Computed values

| Crystal | Space group | Case | Functional | Remark | Result | lab value |
|---|---|---|---|---|---|---|
| r-BN | - | 2D sheet, N = 4 layers | rev-vdW-DF2 | - | energy of cleavage 0.41 J m⁻² | - |
| ScY(11-20) slab | P-6m2 | 10.3 Å slab | LDA | - | workfunction 3.16 eV | - |
| MgZnTe2 | P3m1 | (11-20) surface, 13.4 Å film | PW91 | - | electron affinity χ 3.67 eV | - |
| 1T-PtTe2(10-10) slab | - | 14.0 Å slab | PBEsol | - | workfunction 4.84 eV | PtTe2 (1T, P-3m1): work function 4.65 eV (single crystal, (001) face, ultraviolet photoelectron spectroscopy) |
| rock-salt NiO(001) slab | - | 10.2 Å slab | PBEsol | not the ground state; doubtful | net spin moment 0.45 μ_B/atom | - |
| C3NbTa2 | P-6m2 | substitutional O on the C site (next to 2 Nb and 3 Ta), 1 out of 18 | LDA | - | mean density of states in a window of roughly ±0.4 eV centred on EF 0.448 states/eV per atom | - |
| ZrHf2C2N | C2 | - | LDA | - | mean density of states in a window of roughly ±0.4 eV centred on EF 0.201 states/eV per atom | - |
| CuGaSSe(010) slab | Cc | 11.5 Å slab | PBEsol | - | average nearest-neighbor distance 2.290 Å; height difference between the highest and lowest nuclei in the film 10.25 Å; minimum atomic pair distance r_min 2.194 Å | - |